Simulation summary

formula & symmetry & system & functional & remark & magnetic moment [μB/atom] & observed \\
\hline
orthorhombic Co$_4$Ni$_5$Pt & #38 & [100]–[001] shear strain: +3.6% & hybrid DFT (HSE06) & doubtful: the cells may be in different spin or electronic states, so their differences needn't come from the stated change & 1.2 & - \\
tetragonal Mn$_2$CoInN & #123 & - & MN15-L & doubtful & 1.0 & - \\
trigonal FeCoZn & #156 & - & DFT (r2SCAN) & - & 1.3 & - \\
trigonal SnReS$_2$Se$_2$ & #164 & - & rev-vdW-DF2 & - & 0.1 & - \\
tetragonal FePt$_3$ & #123 & - & rVV10 & - & 0.0 & Fe0.25Pt0.75 (alloy, Fm-3m): saturation moment per atom = 0.94 μB (4.2 K, magnetization) \\
trigonal YFeI & #164 & at the lattice parameters of YGaI & DFT (LDA) & - & 0.4 & - \\
Mn2AlB2 MAB phase & Cmmm & spins up-up-down & DFT (PBEsol) & - & 0.1 & - \\
trigonal RbCrTe$_2$O$_8$ & #147 & - & DFT (PBEsol) & - & 0.2 & - \\
tetragonal Ta$_2$V$_2$Cr$_7$FeMo$_4$ & #121 & - & DFT (r2SCAN) & doubtful & 0.2 & - \\
orthorhombic IrF$_4$ & #43 & at 5 gigapascals & hybrid DFT (HSE06) & - & 0.2 & - \\
tetragonal ZnV$_2$O$_4$ & #141 & +3% equibiaxial strain in (001) & DFT (PBEsol) & - & 0.0 & - \\
tetragonal CuV$_4$AlTe$_8$ & #111 & - & DFT (PBEsol) & - & 0.6 & - \\
tetragonal BaCaMnCoO$_5$ & #139 & - & DFT (PBEsol) & - & 0.5 & - \\
rhombohedral TaNbV$_2$O$_6$ & #146 & magnetic moments reversed on every other (0001) plane & hybrid DFT (HSE06) & - & 0.2 & - \\
MnGeO$_3$ ilmenite & - & -1.5% equibiaxial strain in (0001) & PBEsol+U & - & 0.0 & - \\
orthorhombic ZrCrSi$_4$C$_6$ & #25 & under uniaxial strain of -1% in the [001] direction & DFT (PBEsol) & - & 0.1 & - \\
orthorhombic TiVCr$_2$N$_4$ & #47 & at 6 gigapascals & LAK & - & 0.7 & - \\
Ni3Fe & I4/mmm & on the lattice of Ni3Al & DFT (r2SCAN) & - & 1.3 & unstrained Fe0.25Ni0.75 (Pm-3m): saturation moment per atom = 1.22 μB (single crystal, 300 K, atomically ordered, volume magnetization) \\
hexagonal Ni$_3$Co & #194 & -1.2% equibiaxial strain in (0001) & DFT (PBEsol) & - & 0.9 & unstrained Ni3Co (alloy, Fm-3m): saturation moment per atom = 0.9625 μB (magnetic induction) \\
MnPtCu2 & I4/mmm & spins 120° spiral & AM05 & - & 0.0 & - \\
orthorhombic Ti$_3$VO$_8$ & #71 & - & hybrid DFT (HSE06) & - & 0.1 & - \\
V6AlGa & P-4m2 & -1.5% biaxial strain in the (001) plane, other dimensions held & DFT (PBEsol) & - & 0.1 & - \\
Cr2ZrTi2CO4 & Imm2 & - & MS-PBEl & doubtful & 0.6 & - \\
orthorhombic BaAg$_2$MnS$_4$ & #23 & [001]–[100] shear strain: +1.5% & optB88-vdW & - & 0.4 & - \\
hexagonal MnRhAs & #189 & 120° magnetic order & DFT (PBEsol) & - & 0.0 & - \\
orthorhombic Nb$_3$Co$_3$Pt$_2$ & #25 & - & hybrid DFT (HSE06) & - & 0.7 & - \\
FePt3Ni4 & Immm & - & vdW-DF2 & - & 0.9 & - \\
MnFeZrGe2 & I-4m2 & (110) biaxial strain, ε∥ = +3%, ε⊥ = 0 & DFT (PBEsol) & - & 0.8 & - \\
cubic Pb$_2$CoVO$_6$ & #225 & at the lattice parameters of Pb$_2$CoNbO$_6$ & DFT (PBEsol) & doubtful: the cells may be in different spin or electronic states, so their differences needn't come from the stated change & 0.2 & - \\
rhombohedral Co$_2$PtCu$_2$ & #166 & - & r²SCAN-L & - & 0.7 & - \\
tetragonal Co$_2$CuIn$_2$ & #139 & - & vdW-DF-cx+SOC & - & 0.6 & - \\
tetragonal Fe$_2$Ni$_9$Sn & #123 & - & mBEEF & - & 1.0 & - \\